Simulation summary

crystal, space group, case, measured, theory, remark, result
Sr₂NiNbO₆, I4/m, "u: 13.0, double counting: following, kelvin: 600", -, r2SCAN+DMFT at 600 K with U = 13 eV, -, magnetic-ion PDOS normalized to the total DOS at the poorer DMFT gap edge (0 when the gap is absent or determined by a wide band) 0.00 %
KSrRh₃PtBi₄, P4/nmm, -, -, r2SCAN+rVV10, -, formation energy from the elements -0.4 eV per atom
La₄C₅, Pbam, (201) facet, -, r2SCAN, "on (201), with the saddle 0.56 eV below the gas", r²SCAN barrier height E_b for dissociative chemisorption of gaseous N₂ 0.00 eV
NaGdCd₁₀O₈S₄, P1, -, -, HSEsol, -, ρ 5.87 g cm⁻³; signed distance to the hull of all other phases (positive above) 161 meV atom⁻¹
KBiO₂, C2/c, -, -, "BEEF-vdW, with faces that a learned potential relaxed and DFT didn't", -, energy of formation of a 5 nm nanocrystal based on surface slabs optimised with an ML potential instead of DFT -1.350 eV per atom
RePt, P6₃/mmc, -, -, r2SCAN, -, ρ 21.34 g cm⁻³; signed distance to the hull of all other phases (positive above) 225 meV atom⁻¹; crystal binding energy relative to isolated atoms 6.59 eV per atom; D(E_F) 0.65 per eV per atom
Ni₈Pt, I4/mmm, H in an interstitial position, -, r2SCAN, in a cell of 18 atoms, single-atom hydrogen binding energy in the host -0.20 eV; excess volume of the cell with one added H atom over the pristine cell 2.0 Å^3
InGa₁₄SnO₂₄, P1, (110) facet, -, r2SCAN, -, surface formation energy 0.6 J m-2
ordered In₀.₈₇₅Al₀.₁₂₅As, F4̄3m, -, -, r2SCAN+rVV10, -, magnetization M 0.0 μ_B/atom
La₂PdGe₆, Cmce, -, -, r2SCAN, -, magnetization M 0.0 μ_B/atom
Nb₂C, P3̄m1, (011̄1) facet, -, r2SCAN+rVV10, -, surface formation energy 2.8 J m-2
Co₂IrPd₆Pt, P4/mmm, "double counting: fixed, kelvin: 600", -, "r2SCAN+DMFT at 600 K with a fixed double counting, paramagnetic", -, paramagnetic DMFT band gap 0.0 eV; ratio of the DMFT effective mass to the band mass 1.49; Sommerfeld coefficient γ per formula unit from DMFT 60.4 mJ/(mol K²); maximum single-axis long-lived local moment of the paramagnetic phase from DMFT 0.78 μ_B; maximum DMFT instantaneous local moment √⟨m_z²⟩ 1.66 μ_B
Tb₅NiBi₂, Pnma, (001) facet, -, r2SCAN, -, surface formation energy 0.8 J m-2
Zr₂Sn, Pnma, (011) facet, -, r2SCAN, -, surface formation energy 1.6 J m-2
TiTaMo₂, Fm3̄m, -, -, r2SCAN, -, theoretical E_g 0.0 eV
TiSnO3, R3m, -, "TiSnO3 (R-3): band gap 1.82 eV (powder, diffuse reflectance)", HSE06, -, theoretical E_g 2.7 eV